lithium manganese phosphate in #113; LAK (remark: not the ground state); largest atomic spin magnetic moment 4.519 μ_B [lab value: LiMnPO4 (olivine, Pnma): ordered moment = 5.2 μB (for Mn, neutron diffraction)]
NiSnBr6 in R3; LDA (VWN); largest atomic spin magnetic moment 1.324 μ_B
Al4FeHgSe8 in #216, +2.25% biaxial strain parallel to (001); GGA-PBE; largest atomic spin magnetic moment 3.357 μ_B
CrBa2SbO6 in #225; PBE+U; largest atomic spin magnetic moment 2.890 μ_B
BiFePb2O6 in #225; GGA-PBEsol (remark: not the ground state); largest atomic spin magnetic moment 2.342 μ_B
IrRuNa4O6 in #5, +1.5% axial strain in the [100] direction; LAK; largest atomic spin magnetic moment 1.735 μ_B
double perovskite strontium copper tellurate; r²SCAN; largest atomic spin magnetic moment 0.681 μ_B [lab value: ordered moment = 0.69 μB (tetragonal double perovskite, powder, for Cu, 1.5 K, neutron diffraction)]
rubidium nickel chloride in #194, +2% axial strain in the [0001] direction; PBE+U; largest atomic spin magnetic moment 1.689 μ_B [lab value: unstrained RbNiCl3 (P63/mmc): ordered moment = 1.6 μB (for Ni, extrapolated to 0 K)]
Mn2GeMoO7 in #8, -3% biaxial strain parallel to (001); GGA-PBEsol; largest atomic spin magnetic moment 4.271 μ_B; strain energy 12.74 meV/atom; average in-plane stress (tensile positive) -5.037 GPa
NiNa2O2 in #164; GGA-PBEsol; largest atomic spin magnetic moment 0.973 μ_B
ferrous chloride in #12; r2SCAN+rVV10 (remark: not the ground state); largest atomic spin magnetic moment 3.591 μ_B [lab value: FeCl2 (hexagonal, R-3m): ordered moment = 4.4 μB (for Fe, neutron diffraction)]
Al2FeLaO6 in #121; HSE (remark: not the ground state); largest atomic spin magnetic moment 4.021 μ_B
sodium nickel phosphate in #62; PBE+U; largest atomic spin magnetic moment 1.790 μ_B
Mn2SrAs2 in #164, +0.8% biaxial strain parallel to (0001); GGA-PBE; largest atomic spin magnetic moment 3.623 μ_B; strain energy 0.574 meV/atom; average in-plane stress (tensile positive) 0.835 GPa [lab value: unstrained Mn2SrAs2 (trigonal CaAl2Si2-type, P-3m1): ordered moment = 3.6 μB (for Mn, neutron diffraction)]
MnKRbF4 in #107; HSE; largest atomic spin magnetic moment 4.633 μ_B
FeAlBi2O6 in #146, +3% strain along the [0001] axis, no transverse cell relaxation; HSEsol (remark: not the ground state); largest atomic spin magnetic moment 4.182 μ_B